crystal	space group	system	method	remark	result	lab value
monoclinic elemental silicon	C2/m, no. 12	-0.8% equibiaxial strain in (001)	PBEsol	doubtful: the gap is so narrow that the bands may be inverted	hole effective mass m$_{h}$* harmonically averaged over directions 0.240 m_e	unstrained Si (phase not stated): hole mass 0.16 m_e (lowest hole mass)
tetragonal La$_{2}$Ag$_{4}$CaCd	P4/mmm, no. 123	-	MACE-MPA-0 (machine-learned potential)	-	second-order elastic constant C$_{44}$ 12.10 GPa; Hill-averaged Poisson ratio 0.365; longitudinal sound velocity v$_{l}$ (polycrystalline) 3.099 km/s; polycrystalline transverse sound velocity 1.429 km/s; Debye temperature (elastic) 162.4 K	-
VPt3	Pm-3m	-	PBEsol	-	volume 14.5 Å³ per atom	volume 14.59 Å³/atom (diffraction)
cubic lead(II) hydride	Fm$\bar{3}$m, no. 225	-	PBE	doubtful	average DOS within approximately ±0.2 eV of the Fermi level 0.127 states/eV per atom	-
rhombohedral RuMoN$_{2}$	R$\bar{3}$m, no. 166	at 4 GPa	r2SCAN	-	calculated E$_{g}$ 0.00 eV	-
rhombohedral Mg$_{2}$Sn$_{2}$As$_{3}$	R3m, no. 160	-2% equibiaxial strain in (10$\bar{1}$0)	PET-OMAD-S (machine-learned potential)	-	strain energy 4.263 meV/atom; ⟨σ$_{∥}$⟩ (tension positive) -1.546 GPa	-
hexagonal tungsten disulphide	P6$_{3}$/mmc, no. 194	+1.2% equibiaxial strain in (0001)	optB88-vdW	without LO-TO splitting	maximum zone-center phonon frequency (no LO-TO splitting) 420 1/cm	WS2 (P63/mmc): highest zone-centre phonon 438 cm⁻¹ (at 300 K, by infrared reflectance, on a pressed pellet)
tetragonal lead metastannate	P4mm, no. 99	at 4 GPa	PBEsol	-	ρ 9.324 g/cm³; average nearest-neighbor distance 2.122 angstrom; shortest Pb–X distance (X any atom) 2.568 angstrom	PbSnO3 (phase not stated) at ambient pressure: density 8.1 g/cm³